{"formula": "Nb5Ru", "sg": "No. 123", "xc": "PET-OMat-S (machine-learned potential)", "average volume per atom [Å³ per atom]": 18}
{"formula": "MgCu2O4", "sg": "No. 88", "xc": "DFT (r2SCAN)", "remark": "without LO-TO splitting", "highest Γ-point phonon frequency [cm^-1]": 708}
{"formula": "LaInTe", "sg": "No. 129", "xc": "DFT (r2SCAN)", "remark": "without LO-TO splitting", "highest Γ-point phonon frequency [cm^-1]": 149}
{"formula": "Pb5S4Se", "sg": "No. 12", "xc": "DFT (PBEsol)", "average volume per atom [Å³ per atom]": 26}
{"formula": "Y2In3Ga3N8", "sg": "No. 156", "xc": "DFT (PBEsol)", "elastic Debye temperature θD [K]": 360.0}
{"formula": "Ga2Al2N3P", "sg": "P3m1", "case": "+1.6% uniaxial strain along [1-100]", "xc": "HISS", "theoretical bandgap energy [eV]": 0.0}
{"formula": "FeIr3", "sg": "No. 10", "xc": "DFT (r2SCAN)", "total magnetic moment per atom [μ_B/atom]": 0.0}
{"formula": "MgHf3O4", "sg": "No. 221", "xc": "DFT (r2SCAN)", "theoretical bandgap energy [eV]": 0.0}
{"formula": "HfAgGa", "sg": "No. 187", "xc": "DFT (PBEsol)", "average DOS within approximately ±0.2 eV of the Fermi level [states/eV per atom]": 0.552, "average electron speed at the Fermi level [10⁵ m/s]": 4.621, "shear modulus (VRH average) [GPa]": 65.34, "Hill-averaged Young's modulus [GPa]": 168.1, "elastic constant C11 [GPa]": 234.1, "elastic constant C12 [GPa]": 94.61}
{"formula": "HfZrTi2Nb2N6", "sg": "No. 38", "xc": "mBEEF", "remark": "doubtful: it includes the strain energy of another functional's geometry", "ΔEf [eV/atom]": -1.5}
{"formula": "LaCuSnS3", "sg": "No. 11", "xc": "SevenNet-l3i5 (machine-learned potential)", "remark": "doubtful: it relaxed to a cell whose proportions differ from the given one's by over 8%", "B0 [GPa]": 34}
{"formula": "ZrZnCuIn", "sg": "No. 216", "xc": "hybrid DFT (HSE06)", "minimum optical phonon frequency ω_min at the Γ point (imaginary modes negative) [cm^-1]": 129.4}
{"formula": "NiCN2", "sg": "No. 166", "experiment": "NiCN2 (P63/mmc): volume 9.98 Å³/atom (293 K, diffraction)", "xc": "DFT (PBEsol)", "average volume per atom [Å³ per atom]": 9}
{"formula": "WPtNi", "sg": "No. 107", "xc": "HSEsol", "average volume per atom [Å³ per atom]": 13}
{"formula": "ZnAl2HfO6", "sg": "No. 146", "xc": "r²SCAN+D3(BJ)-ATM", "low-frequency dielectric constant": 15}
{"formula": "rhombohedral ZnIn2S4", "xc": "vdW-DF-cx", "minimum optical phonon frequency ω_min at the Γ point (imaginary modes negative) [cm^-1]": 26.31}
{"formula": "YMn2Ga2", "sg": "I4/mmm", "xc": "DFT (r2SCAN)", "remark": "not the ground state", "D_calc [g/cm³]": 6.011, "average nearest-neighbor distance [Å]": 2.647, "lattice parameter a [Å]": 4.080, "lattice constant c [Å]": 11.23, "Ga-site bond length averaged over the 5 nearest neighbours [Å]": 2.554}
{"formula": "La2Pt3Si", "sg": "No. 25", "xc": "DFT (PBEsol)", "remark": "without LO-TO splitting", "highest Γ-point phonon frequency [cm^-1]": 361}
{"formula": "LuWO4", "sg": "No. 65", "xc": "PET-OMat-S (machine-learned potential)", "average volume per atom [Å³ per atom]": 13}
{"formula": "Hg3Al3S3I2Br", "sg": "No. 157", "xc": "DFT (r2SCAN)", "hole effective mass (harmonic mean over directions) [m0]": 0.708, "shear modulus (VRH average) [GPa]": 9.96, "Hill-averaged Young's modulus [GPa]": 25.35, "highest Gamma-point phonon wavenumber of the calculated cell [cm^-1]": 478.2, "mixing enthalpy with respect to P3m1 HgAlSBr and P3m1 HgAlSI [meV per atom]": -4.647, "isotropic Poisson ratio (VRH)": 0.273}
{"formula": "LaGa2", "sg": "No. 191", "xc": "r²SCAN+SOC", "average DOS within approximately ±0.2 eV of the Fermi level [states/eV per atom]": 0.457, "average electron speed at the Fermi level [10⁵ m/s]": 5.218}
{"formula": "MgAgScTe3", "sg": "No. 8", "xc": "vdW-DF", "me* [m0]": 1.09}
{"formula": "beta-CuAlO2", "experiment": "CuAlO2 (R-3m): bulk modulus 200 GPa (high-pressure X-ray diffraction)", "xc": "DFT (PBEsol)", "B0 [GPa]": 112}
{"formula": "Bi3SbS4Te2", "sg": "Cm", "xc": "r²SCAN+D3(BJ)", "hole effective mass (harmonic mean over directions) [m0]": 0.803, "shear modulus (VRH average) [GPa]": 20.96, "Hill-averaged Young's modulus [GPa]": 52.16, "highest Gamma-point phonon wavenumber of the calculated cell [cm^-1]": 250.4, "isotropic Poisson ratio (VRH)": 0.244}
{"formula": "FrCsBr2Cl2", "sg": "P-1", "xc": "DFT (PBEsol)", "isotropic aggregate VS [km s⁻¹]": 1.090, "elastic Debye temperature θD [K]": 105.0}
{"formula": "InMoO4F", "sg": "No. 12", "case": "+3% axial strain in the [001] direction", "xc": "DFT (PBEsol)", "strain energy [meV per atom]": 0.474, "uniaxial normal stress (compression negative) [GPa]": 0.315}
{"formula": "wurtzite CdSe", "case": "-0.75% axial strain in the [11-20] direction", "experiment": "unstrained CdSe (P63mc): volume 28.05 Å³/atom (diffraction)", "xc": "DFT (PBEsol)", "average volume per atom [Å³ per atom]": 28}
{"formula": "Mg2Zn5S7", "sg": "R3m", "case": "on the lattice of Mg2Cd5S7", "xc": "hybrid DFT (HSE06)", "minimum optical phonon frequency ω_min at the Γ point (imaginary modes negative) [cm^-1]": 34.29}
{"formula": "MgBeGe2P4", "sg": "No. 82", "case": "+2% biaxial (110) strain at constant perpendicular cell length", "xc": "PET-OMAD-S (machine-learned potential)", "remark": "without LO-TO splitting", "highest Γ-point phonon frequency [cm^-1]": 506}
{"formula": "TiSi2C3", "sg": "P3m1", "case": "-3% uniaxial strain along [0001]", "xc": "hybrid DFT (HSE06)", "theoretical direct band gap [eV]": 2.200}
{"formula": "Y2InSi", "sg": "No. 38", "xc": "MS1", "average volume per atom [Å³ per atom]": 25}
{"formula": "MgSe", "sg": "No. 136", "case": "under an applied pressure of 3 GPa", "experiment": "MgSe (zincblende, F-43m) at ambient pressure: band gap 4.0 eV", "xc": "DFT (PBEsol)", "theoretical bandgap energy [eV]": 2.6}